At the r2SCAN level, BaErAgS3 in C2/m, no. 12 shows a mean atomic volume of 24 A^3/atom. When it is measured, the volume is 24.02 Å³/atom (diffraction).